Calculated properties

As4 Cd1 Ga4 Se1 (R3m); M08-SO; theoretical smallest direct gap: 2.651 eV
Bi₂O₂Se (bismuth oxyselenide) (I4/mmm), +2.4% shear deformation between [100] and [001]; DD-PBE0; theoretical smallest direct gap: 1.785 eV
As1 Ca3 Na3 Sb2 (P6̄2m); HSE06; theoretical smallest direct gap: 1.790 eV
GaAl3Sb4 (P3m1); HSE06; theoretical smallest direct gap: 1.134 eV
As1 K2 Li1 (R3m), using the K₂LiSb cell parameters; optB88-vdW; theoretical smallest direct gap: 0.400 eV
2H-SnS2 (P-3m1); HSE06+D3(BJ); theoretical smallest direct gap: 2.787 eV; vs expt.: smallest direct gap = 2.88 eV (CdI2 type (C6), direct transition, optical absorption)
Au1 Cd1 Cs1 Te2 (Cmme); HSE06; theoretical smallest direct gap: 2.721 eV
Cs4 Li2 Na2 Se3 Te1 (Fmm2); B3LYP; theoretical smallest direct gap: 3.310 eV
AlN (P42/mnm), -3% uniaxial strain along [110]; LDA; theoretical smallest direct gap: 3.968 eV; vs expt.: AlN (F-43m): smallest direct gap = 5.93 eV (film, spectroscopic ellipsometry)
In4GaAsSb4 (Imm2), at 3 GPa; HSE06; theoretical smallest direct gap: 0.496 eV
wolframite indium tantalate (P2/c), (001) biaxial strain, ε = +1%; PBEsol; theoretical smallest direct gap: 3.782 eV
zircon-type BTaO₄; DD-RSH-CAM; theoretical smallest direct gap: 6.368 eV
CsIO₃ (cesium iodate) (R3m), using the RbIO₃ cell parameters; HSE06; theoretical smallest direct gap: 4.088 eV; vs expt.: unstrained CsIO3 (R3m): band gap = 4.2 eV (powder)
Cd1 S3 Se1 Zn3 (R3m), +1.5% shear deformation between [0001] and [112̄0]; B3PW91; theoretical smallest direct gap: 2.644 eV
scheelite-type hafnium germanate, (001) biaxial strain, ε = +2.4%; HSE06; theoretical smallest direct gap: 5.887 eV
CsCaCO3F (P-6m2); r²SCANh; theoretical smallest direct gap: 5.820 eV
CsCl-type strontium telluride (Pm3̄m); MS2; theoretical smallest direct gap: 0.742 eV; vs expt.: SrTe (Fm-3m): smallest direct gap = 3.6 eV (optical spectroscopy)
zincblende magnesium selenide, (110) biaxial strain, ε = -2.25%; r2SCAN; theoretical smallest direct gap: 3.300 eV; vs expt.: unstrained MgSe (zinc blende, F-43m): band gap = 4.05 eV (300 K)
Na2Li2CaP2 (R-3m); DD-RSH-CAM+SOC; theoretical smallest direct gap: 2.231 eV
WMo2Se2Te4 (P3m1), +2% biaxial strain in the (0001) plane; HSE06; theoretical smallest direct gap: 0.648 eV
OsP₂ (osmium diphosphide) (Pnnm), using the OsAs₂ cell parameters; r2SCAN; theoretical smallest direct gap: 1.016 eV
As2SSe2 (R-3m), -1.5% biaxial strain in the (0001) plane; HSE06+D3(BJ); theoretical smallest direct gap: 0.866 eV
PbFe2S4 (I4/m); evGW0@r²SCAN; theoretical smallest direct gap: 1.963 eV
As1 Ga1 In4 P4 (I4̄m2), under 0.5 GPa; DSH; theoretical smallest direct gap: 1.361 eV
Ag1 Al1 Ga4 S8 (P4̄2m); HSE06; theoretical smallest direct gap: 2.617 eV
Mg2 S4 Se1 Zn3 (I4̄m2); AM05; theoretical smallest direct gap: 2.391 eV
Al2 Si1 Te1 (I4̄2d); revTPSS; theoretical smallest direct gap: 1.037 eV
Al5 Sb3 Se3 (Pmm2); PBE0; theoretical smallest direct gap: 2.101 eV
Br1 C3 N1 (P2₁/m), under 3 GPa; HSE06+D3; theoretical smallest direct gap: 4.453 eV
Al1 Ge1 Te3 (P3̄1m); rVV10; theoretical smallest direct gap: 0.797 eV
Mg1 O3 Zn2 (I4̄m2), (001) biaxial strain, ε = -2%; RS-DDH; theoretical smallest direct gap: 3.796 eV; vs expt.: Mg1 O3 Zn2 (alloy, P63mc): band gap = 3.99 eV (film, optical transmission)
HgZn7S7Se (P3m1); HSE06; theoretical smallest direct gap: 1.215 eV